First-principles data

DFT-HSE06 run on Ta3RuV2N6 (space group P-6, hexagonal) finished: volume = 10.4 Å³/atom
DFT-r2SCAN run on BiSeO (space group I4/mmm, tetragonal) finished: volume = 20.7 Å³/atom
DFT-HSE06 run on Ti2VPd3Ge3 (space group Amm2) (remark: not the ground state; doubtful) finished: volume = 15.1 Å³/atom
DFT-HSE06 run on Ti3NbB4 (space group Cm, monoclinic) finished: volume = 10.7 Å³/atom
WC run on MoWGe2Si2 (space group Cmmm) finished: volume = 14.2 Å³/atom
SevenNet-0 (machine-learned potential) run on Pt2Zn2Si (space group P-3m1, trigonal) finished: volume = 16.2 Å³/atom
MS-B86bl run on ZnAlAsS (space group R3m, rhombohedral), -2.4% biaxial strain in the (0001) plane finished: volume = 21.0 Å³/atom
PET-OMat-S (machine-learned potential) run on MoRh2Si (space group P4/mmm, tetragonal) finished: volume = 13.8 Å³/atom
HSE12s run on CuAl7 (space group Pmmm) finished: volume = 15.7 Å³/atom
WC run on NbAu2 (space group Immm, orthorhombic) finished: volume = 17.1 Å³/atom; vs measured: NbAu2 (P6/mmm): volume 16.69 Å³/atom (diffraction)
SevenNet-0 (machine-learned potential) run on PtCuAl (space group P-3m1) finished: volume = 13.9 Å³/atom
DFT-PBEsol run on SrSi4O9 (space group C2) finished: volume = 10.9 Å³/atom
OFR2 run on Y3SbBi2 (space group P-3m1, trigonal) finished: volume = 30.0 Å³/atom
BLYP run on NaSe (space group R3m) finished: volume = 28.0 Å³/atom
MACE-MPA-0 (machine-learned potential) run on V5Fe (space group Cmmm, orthorhombic) finished: volume = 12.9 Å³/atom
DFT-PBEsol run on Na2InSbIBr5 (space group P1, triclinic) finished: volume = 33.8 Å³/atom
SevenNet-l3i5 (machine-learned potential) run on LiScPb2O6 (space group R3, rhombohedral) finished: volume = 13.0 Å³/atom
DFT-PBEsol run on Ca3CoC4 (space group C2/m, monoclinic) finished: volume = 14.9 Å³/atom
DFT-PBEsol run on Mg2CdHg4Te7 (space group R3m, rhombohedral) finished: volume = 34.1 Å³/atom
SevenNet-0+D3(BJ) (machine-learned potential) run on GaTaO4 (space group C2/m, monoclinic) finished: volume = 12.7 Å³/atom
PET-MAD-S 1.6 (machine-learned potential) run on B4N3As (space group P3m1), -1.2% biaxial strain in the (0001) plane finished: volume = 7.4 Å³/atom
LAK run on SrGa2Bi (space group P4/mmm, tetragonal) finished: volume = 28.2 Å³/atom
SCAN run on KLiSe (space group P4/nmm), at 1.5 GPa finished: volume = 23.1 Å³/atom; vs measured: KLiSe (P4/nmm) at ambient pressure: volume 24.62 Å³/atom (diffraction)
DFT-PBEsol run on Ca6Mg2N (space group Fm-3m, cubic) finished: volume = 29.6 Å³/atom
DFT-r2SCAN run on Pb2ZnS3 (space group Cmcm, orthorhombic) finished: volume = 23.7 Å³/atom
r²SCAN+SOC run on D1a WNi4 finished: volume = 11.4 Å³/atom; vs measured: volume 11.67 Å³/atom (diffraction)
r²SCAN+D3(BJ)-ATM run on Cu4O3 (space group I41/amd) finished: volume = 11.7 Å³/atom; vs measured: volume 12.09 Å³/atom (diffraction)
PET-MAD-S 1.6 (machine-learned potential) run on K2PbSb2 (space group Ibam, orthorhombic) finished: volume = 42.7 Å³/atom
DFT-r2SCAN run on InGa2P3 (space group Cmc21) finished: volume = 22.0 Å³/atom
DFT-HSE06 run on NiGe (space group P63/mmc) finished: volume = 13.7 Å³/atom; vs measured: NiGe (Pnma): volume 13.40 Å³/atom (diffraction)
DFT-HSE06 run on Pb2Cd2S3Te (space group Cm) finished: volume = 26.3 Å³/atom
DFT-PBEsol run on Sr2In2Si2PN5 (space group P1) finished: volume = 15.7 Å³/atom